1. BaLaGe2 (Cmcm, no. 63): DFT (r2SCAN) cell volume per atom 30.3 Å3/atom
2. CoRhPtAl4 (C2/m, no. 12): hybrid DFT (HSE06) cell volume per atom 14.0 Å3/atom
3. Sc2N (R-3m, no. 166): SevenNet-0 (machine-learned potential) cell volume per atom 16.2 Å3/atom
4. Sr2RhH5 (I4mm, no. 107): PET-OMat-S (machine-learned potential) cell volume per atom 13.9 Å3/atom
5. Ba3SrIr2O9 (P-3m1, no. 164): DFT (PBEsol) cell volume per atom 15.4 Å3/atom
6. Au2Sn3 (R-3c): PET-OMat-S (machine-learned potential) cell volume per atom 25.9 Å3/atom
7. Y2Pt2In3 (C2/m, no. 12): PET-OMAD-S (machine-learned potential) cell volume per atom 21.6 Å3/atom
8. Zn2SiF8 (C2/m): PET-MAD-S 1.6 (machine-learned potential) cell volume per atom 10.8 Å3/atom
9. TiHf5Zr3 (P-62m, no. 189): r²SCAN+rVV10 cell volume per atom 21.5 Å3/atom
10. MgYGe (I4/mmm): DFT (PBEsol) cell volume per atom 21.7 Å3/atom
11. Ge2SnCl8 (C2/m, no. 12): rev-vdW-DF2 cell volume per atom 27.3 Å3/atom
12. MnSbO4 (P2/c, no. 13): hybrid DFT (HSE06) cell volume per atom 10.9 Å3/atom
13. In2Ga2Se3S (Fmm2): PET-OMat-S (machine-learned potential) cell volume per atom 26.2 Å3/atom
14. BaAl2O4 (C2, no. 5): DFT (PBEsol) cell volume per atom 14.8 Å3/atom [lab value: BaAl2O4 (P6322): volume 14.88 Å³/atom (diffraction)]
15. Mg3Zr2TaZn3Sn3 (P-1, no. 2): PET-MAD-S 1.6 (machine-learned potential) cell volume per atom 19.2 Å3/atom
16. InAsS3Se (P1, no. 1): PET-OMAD-S (machine-learned potential) cell volume per atom 25.9 Å3/atom
17. Sr2MgS2I2 (I4/mmm, no. 139): N12 cell volume per atom 28.7 Å3/atom
18. Sr2Pd2Ga (Immm, no. 71): DFT-LDA cell volume per atom 22.5 Å3/atom
19. VCr2Pt8 (Immm, no. 71): MACE-MPA-0 (machine-learned potential) cell volume per atom 15.7 Å3/atom
20. IrNiCu4 (P4/mmm, no. 123): SevenNet-l3i5 (machine-learned potential) cell volume per atom 12.2 Å3/atom
21. Ba2SrB2O6 (C2/m): SevenNet-l3i5+D3(BJ) (machine-learned potential) cell volume per atom 14.9 Å3/atom
22. SrMg4 (I4/m): PET-OMAD-S (machine-learned potential) cell volume per atom 27.3 Å3/atom [lab value: SrMg4 (P63/mmc): volume 30.15 Å³/atom (diffraction)]
23. Rh4Ni (I4/m, no. 87): r²SCAN+rVV10 cell volume per atom 13.0 Å3/atom
24. SnZnSeTe (P6_3mc, no. 186): r²SCAN+rVV10 cell volume per atom 29.7 Å3/atom
25. ordered Y3Au2Al0.5Ga0.5 (I4/mmm, no. 139): DFT (PBEsol) cell volume per atom 22.4 Å3/atom
26. Rh2Co4Pt (R3m, no. 160): DFT (PBEsol) cell volume per atom 12.3 Å3/atom
27. Cr3Ni3C2N2 (Cm, no. 8): DFT (PBEsol) cell volume per atom 8.5 Å3/atom
28. Mo2HfTaC2N2 (C2/m, no. 12): PET-MAD-S 1.6 (machine-learned potential) cell volume per atom 10.8 Å3/atom
29. RuNiAl2 (P4/mmm, no. 123): DFT (PBEsol) cell volume per atom 12.5 Å3/atom
30. CaY2Pd (P4/mmm): DFT (PBEsol) cell volume per atom 28.3 Å3/atom
31. Ir3Co4 (I4/mmm): DFT (PBEsol) (remark: doubtful: it relaxed to a cell whose proportions differ from the given one's by over 8%) cell volume per atom 12.1 Å3/atom
32. FeCuSbAsO6 (R3, no. 146): CHGNet 0.3.0 (machine-learned potential) cell volume per atom 12.1 Å3/atom